DFT-HSE06 gives a neutral selenium vacancy (next to 2 Cd and 2 Zn) in Mg2CdZn2Se5 (I-4m2) (30-atom supercell) a calculated largest energy gap near the Fermi level of 2.414 eV and a calculated ε(lowest unoccupied) − ε(highest occupied) of 2.414 eV.
LDA+SOC predicts that MgH2OCl2 (Pnma) has a calculated largest energy gap near the Fermi level of 5.166 eV and a calculated ε(lowest unoccupied) − ε(highest occupied) of 5.166 eV.
r2SCAN+D3(BJ) predicts that a neutral zirconium vacancy in Mg2ZrTiN4 (P2/m) (48-atom supercell) (remark: doubtful: the moment doesn't fit the electron count, so bands are partly filled on this k-mesh) has a calculated largest energy gap near the Fermi level of 0.810 eV and a calculated ε(lowest unoccupied) − ε(highest occupied) of 0.000 eV.
HSE12 gives WMoS4 (P-6m2) a calculated largest energy gap near the Fermi level of 1.511 eV and a calculated ε(lowest unoccupied) − ε(highest occupied) of 1.511 eV. Experimentally, WMoS4 (alloy, P63/mmc) has a band gap of 1.4 eV (photoluminescence at ambient conditions).
DFT-r2SCAN gives substitutional manganese on the cadmium site (site 2 of 6) in Cd8S7Se (Pmm2) (1 out of 16) a calculated largest energy gap near the Fermi level of 1.269 eV and a calculated ε(lowest unoccupied) − ε(highest occupied) of 1.269 eV.
DFT-PBEsol gives substitutional sulfur on the nitrogen site (site 3 of 3) in alpha-P3N5 (C2/c) (1 out of 30) a calculated largest energy gap near the Fermi level of 1.562 eV and a calculated ε(lowest unoccupied) − ε(highest occupied) of 0.233 eV. Measurements on P3N5 (amorphous) find an optical gap of 5.1 eV (film, approximate value).
DFT-HSE06 gives SrCuAs (I4_1md) (remark: doubtful) a calculated largest energy gap near the Fermi level of 0.726 eV and a calculated ε(lowest unoccupied) − ε(highest occupied) of 0.726 eV.
DFT-HSE06 predicts that a neutral Hg-on-Zn antisite (next to 2 S and 2 Se) in HgZn3SSe3 (P1) (32-atom cell) has a calculated largest energy gap near the Fermi level of 1.437 eV and a calculated ε(lowest unoccupied) − ε(highest occupied) of 1.437 eV.
GW (G₀W₀@r2SCAN) gives B substituting for Ge in Ba2GeP2 (P21/c) (1 in 8) (remark: doubtful) a calculated largest energy gap near the Fermi level of 0.524 eV and a calculated ε(lowest unoccupied) − ε(highest occupied) of 0.524 eV.
DFT-HSE06 predicts that substitutional gold on the silver site (site 1 of 2) in Fr2Ag2HfSe4 (C2) (1 out of 8) has a calculated largest energy gap near the Fermi level of 2.437 eV and a calculated ε(lowest unoccupied) − ε(highest occupied) of 2.437 eV.
DFT (LDA) gives substitutional germanium on the tantalum site in fergusonite YTaO4 (C2/c) (1 out of 4) a calculated largest energy gap near the Fermi level of 4.120 eV and a calculated ε(lowest unoccupied) − ε(highest occupied) of 0.000 eV. Experimentally, undoped YTaO4 (C2/c) has a band gap of 5.0 eV (transmittance).
DFT-PBEsol predicts that substitutional germanium on the oxygen site in LiLa2FeO6 (R-3) (1 out of 24) (remark: not the ground state; doubtful: two programs disagree under PBEsol) has a calculated largest energy gap near the Fermi level of 0.313 eV.
DFT-HSE06 predicts that substitutional oxygen on the fluorine site in Fr2RbLuF6 (Fm-3m) (1 out of 18) has a calculated largest energy gap near the Fermi level of 3.528 eV, a calculated ε(lowest unoccupied) − ε(highest occupied) of 3.528 eV, a net spin magnetisation per cell of 1 μB and a largest local spin magnetic moment μ_spin of 0.885 μB.
DFT-PBEsol gives substitutional nitrogen on the oxygen site (site 4 of 8) in CdZnGeO4 (Cm) (6.25% N doping) (remark: doubtful) a calculated largest energy gap near the Fermi level of 0.262 eV.
DSH gives substitutional tin on the germanium site in GeF2 (P2_12_12_1) (6.25% Sn doping) a calculated largest energy gap near the Fermi level of 6.529 eV and a calculated ε(lowest unoccupied) − ε(highest occupied) of 6.529 eV.
DFT-HSE06 gives Ru substituting for Sb in SnSb2Te4 (R-3m) (1 in 8) a calculated largest energy gap near the Fermi level of 0.323 eV and a calculated ε(lowest unoccupied) − ε(highest occupied) of 0.000 eV.
r2SCAN+rVV10 predicts that substitutional gallium on the germanium site (site 6 of 8) in Ge8SSe5Te2 (Pm) (1 out of 16) has a calculated largest energy gap near the Fermi level of 0.843 eV and a calculated ε(lowest unoccupied) − ε(highest occupied) of 0.000 eV.
DD-RSH-CAM predicts that a neutral phosphorus antisite on the arsenic site (site 4 of 5) in In4Al3P2As5 (P1) (28-atom supercell) has a calculated largest energy gap near the Fermi level of 1.437 eV and a calculated ε(lowest unoccupied) − ε(highest occupied) of 1.437 eV.
DD-RSH-CAM predicts that substitutional sodium on the copper site in 2H-YCuO2 (1 out of 8) has a calculated largest energy gap near the Fermi level of 4.791 eV and a calculated ε(lowest unoccupied) − ε(highest occupied) of 4.791 eV. As measured, undoped YCuO2 (phase not stated) has an optical gap of 3.5 eV.
DFT-HSE06 predicts that CaOF (C2/m) has a calculated largest energy gap near the Fermi level of 5.837 eV and a calculated ε(lowest unoccupied) − ε(highest occupied) of 5.837 eV.
mBJ predicts that P substituting for O (site 5 of 5) in Lu2Si2O7 (P21/m) (1 in 28) (remark: doubtful) has a calculated largest energy gap near the Fermi level of 2.733 eV. In experiments on undoped Lu2Si2O7 (C2/m), the optical gap is 7.15 eV (10 K, exciton peak in synchrotron VUV luminescence excitation).
DSH gives a neutral scandium antisite on the bismuth site in ScBiO3 (P-1) (30-atom supercell) (remark: doubtful: the cells may differ in a second way, such as a distortion that only some of them made, so their differences needn't come from the stated change) a calculated largest energy gap near the Fermi level of 4.061 eV and a calculated ε(lowest unoccupied) − ε(highest occupied) of 4.061 eV.
HSE06+D3(BJ) gives As substituting for Bi (3-fold site) in BiAt (C2/m) (1 in 12) a calculated largest energy gap near the Fermi level of 0.799 eV and a calculated ε(lowest unoccupied) − ε(highest occupied) of 0.799 eV.
HSE06+D3(BJ) gives GaS (R-3m) a calculated largest energy gap near the Fermi level of 2.414 eV and a calculated ε(lowest unoccupied) − ε(highest occupied) of 2.414 eV. Experiment gives GaS (3-layer polytype, R-3m) a band gap of 2.55 eV (film, room-temperature photoluminescence).